MgAl3 in Cmmm, neutral Al vacancy (next to 8 Al and 4 Mg), 32-atom cell, Al-rich / PET-MAD-S 1.6 (machine-learned potential) / defect formation energy 0.77 eV
4H-lead iodide, sheet, 3 layers thick / HSE06@PBE / E$_{vac}$ − E$_{CBM}$ 3.60 eV
HfZrC2 in R-3m, (11-20) surface, 8.2 Å film / DFT-PBEsol / surface energy 3.72 J/m2
Na$_{2}$S (sodium sulfide), (111) film, ≈11 Å thick, Na → Ag substitution at the outermost Na sites / MS2 / ionization potential 5.37 eV
CdZnSSe in R3m / DFT-HSE06 / computed minimum direct energy gap 2.294 eV; vs experiment: Cd0.5Zn0.5S0.5Se0.5 (wurtzite, P63mc): band gap = 2.45 eV (film, 300 K, optical transmission)
BaAl4 in I4/mmm, (100) surface, 6.9 Å film / DFT-PBE (remark: doubtful) / density of electronic states g(E) within roughly 0.2 eV on either side of the Fermi level 0.652 states/eV per atom
Pt2SSe2Te in P3m1, neutral S-on-Se antisite (site 2 of 2), 24-atom cell / optB88-vdW / density of electronic states g(E) within roughly 0.4 eV on either side of the Fermi level 0.270 states/eV per atom
(010) Cd$_{3}$HgTe$_{5}$Zn surface in Cm, 9.1 Å thick film / DFT-PBE / ionization potential 5.15 eV
zinc-blende MgSe in F-43m, (110) surface, 4.2 Å film / DFT-PBE / E$_{vac}$ − E$_{CBM}$ 3.48 eV
rock-salt YAs in Fm-3m, (001) surface, 14.6 Å film / DFT-PBEsol / surface energy 0.77 J/m2
HfSe$_{2}$Te$_{2}$Ti in P2/m / PBE+D3(BJ) / enthalpy of formation -0.98 eV per atom
As$_{2}$Se$_{3}$ (arsenic triselenide), sheet / DFT-PBEsol / E$_{vac}$ − E$_{CBM}$ 3.78 eV
(11$\bar{2}$0) trigonal lithium niobate surface, 10.4 Å thick film / DFT-r2SCAN / computed energy band gap 3.62 eV; vs experiment: bulk LiNbO3 (R3c): optical gap = 3.8 eV (single crystal, approximate, absorption edge at 330 nm)
(11$\bar{2}$0) B$_{2}$NP surface in R3m, 8.7 Å thick film / rVV10 / ionization potential 4.96 eV
CuNi in P4/nmm / WC / enthalpy of formation 0.02 eV per atom
Al$_{3}$AsSb$_{2}$ in P3m1, Ge substituting for Sb ($\mathrm{Ge_{Sb}}$) (site 2 of 2), with 25% germanium / revPBE / computed E$_{LUMO}$ − E$_{HOMO}$ 0.000 eV